At the HSE level, Mg3CdO4 [Pmn21] shows a calculated widest gap near the Fermi level of 3.739 eV and a calculated gap between filled and empty levels of 3.739 eV.

According to PBE0, As1 P2 Rb2 [Fmmm, #69] has a calculated widest gap near the Fermi level of 1.877 eV and a calculated gap between filled and empty levels of 1.877 eV.

According to HSE, In_{Fe} in Cl1 Fe1 Li1 Mo1 O4 [P21/m, #11] (on 1 of 4 sublattice sites) (remark: doubtful) has a calculated widest gap near the Fermi level of 1.667 eV.

At the vdW-DF-cx level, wurtzite-stannite MgCu2SiS4 shows a calculated widest gap near the Fermi level of 1.999 eV and a calculated gap between filled and empty levels of 1.999 eV. Experiment gives MgCu2SiS4 (Pmn21) a band gap of 3.2 eV (orthorhombic).

At the AM05 level, Ag substituting for Cd in a sheet of CdI2 (1 in 16) shows a calculated widest gap near the Fermi level of 2.222 eV and a calculated gap between filled and empty levels of 0.000 eV.

According to HSE06@PBE, C substituting for N (next to 4 Hf and 1 N) in Hf2N2O [C2/m] (8.33% C) (remark: doubtful) has a calculated widest gap near the Fermi level of 1.279 eV.

At the DFT-LDA level, neutral Hg_{Pb} (site 2 of 2) in Hg1 Pb2 S6 Sn3 [P1, #1] (supercell of 36 atoms) shows a calculated widest gap near the Fermi level of 0.262 eV and a calculated gap between filled and empty levels of 0.262 eV.

At the r2SCAN+D3(BJ) level, a freestanding sheet of Mo1 Re1 Se6 Ta1 shows a calculated widest gap near the Fermi level of 1.113 eV and a calculated gap between filled and empty levels of 1.113 eV.

At the HSE level, Sr_{Ba} in rhombohedral Ba2BiSbO6 (on 1 of 8 sublattice sites) shows a calculated widest gap near the Fermi level of 2.975 eV and a calculated gap between filled and empty levels of 2.975 eV.

According to r2SCANh, Sn_{Ge} in B20 RuGe (on 1 of 16 sublattice sites) has a calculated widest gap near the Fermi level of 0.525 eV and a calculated gap between filled and empty levels of 0.525 eV. Measurements on undoped RuGe (B20 cubic, P213) find a band gap of 0.15 eV (ceramic, electrical resistivity).

According to HSE, Ga_{Be} in Be1 Hg1 S2 [P-4m2, #115] (on 1 of 8 sublattice sites) has a calculated widest gap near the Fermi level of 1.829 eV and a calculated gap between filled and empty levels of 0.000 eV.

According to HISS, neutral V_{Sn} (site 2 of 2) in Mg1 Sb1 Sn1 [P1, #1] (supercell of 24 atoms) has a calculated widest gap near the Fermi level of 0.314 eV and a calculated gap between filled and empty levels of 0.314 eV.